{"compound": "high-pressure clinoenstatite (MgSiO3)", "space_group": "C2/c", "system": "-1.5% biaxial strain in the (001) plane", "method": "MS1", "atomic volume [A^3/atom]": 10, "measured": "unstrained MgSiO3 (Pbca): volume 10.39 Å³/atom (diffraction)"}
{"compound": "DyZr2N3", "space_group": "P-3m1", "method": "r²SCAN", "density of states within about 0.2 eV of the Fermi energy [states/eV per atom]": 0.813, "spin polarisation near the Fermi level [%]": -69.06, "maximum site-projected spin moment [μ_B]": 4.715}
{"compound": "Na4H2O2BrCl", "space_group": "Pm, #6", "system": "ε_[010] = -2%, uniaxial", "method": "LDA", "energy difference ΔE with respect to the unstrained lattice [meV/atom]": 1.273, "uniaxial stress (+ tensile, − compressive) [GPa]": -1.408}
{"compound": "Ga4PAs2Sb", "space_group": "Pmm2, #25", "method": "GGA-PBEsol", "atomic volume [A^3/atom]": 23}